Simulation summary

LDA predicts that the (1 1 0) Cd2SSe surface in P4/mmm (t_film = 11.1 Å) has a calculated band-gap energy of 0.00 eV.

GFN1-xTB (tight binding) predicts that B6N3P2Sb in P31m has a calculated band-gap energy of 0.00 eV.

HSE06@PBE gives the (11-20) MgO2Zn surface in P3m1 (t_film = 4.9 Å) a calculated band-gap energy of 3.87 eV. As measured, Mg0.5Zn0.5O (alloy) has a band gap of 4.5 eV (film).

PBE predicts that ClCr2N in P3m1 (remark: doubtful) has a calculated band-gap energy of 0.00 eV.

r2SCAN predicts that the (0 0 1) α-cristobalite O2Si surface (t_film = 10.6 Å) has a calculated band-gap energy of 4.14 eV. As measured, bulk O2Si (phase not stated) has a band gap of 9.0 eV (indirect).

HSE06@PBE gives the (0001) surface of beta-Ge3N4 in P63/m (4.7 Å film) a calculated band-gap energy of 1.35 eV.

PBEsol gives the (0 1 0) Ga2Zr surface in Cmmm (t_film = 19.5 Å) a calculated band-gap energy of 0.00 eV.

HSEsol gives the (1 1 0) chalcopyrite AgInSe2 surface in I-42d (t_film = 13.1 Å) a calculated band-gap energy of 1.61 eV. In experiments on bulk AgInSe2 (chalcopyrite, I-42d), the band gap is 1.24 eV.

HSE06@PBE predicts that SeTeW in P-3m1 has a calculated band-gap energy of 1.06 eV.

r2SCAN predicts that Zr3TiSe8 in Pmm2 has a calculated band-gap energy of 0.61 eV.

rev-vdW-DF2 predicts that a two-dimensional structure of S2W in P63/mmc (1-layer-thick film) has a calculated band-gap energy of 1.93 eV. In experiments on S2W (2H monolayer, P63/mmc), the optical gap is 2.02 eV (monolayer, film, 80 K, photoluminescence).

HSE06@PBE predicts that the (010) surface of BaSnS2 in P21/c (18.7 Å film) has a calculated band-gap energy of 2.52 eV. Experiment gives bulk BaSnS2 (monoclinic, P21/c) a band gap of 2.4 eV.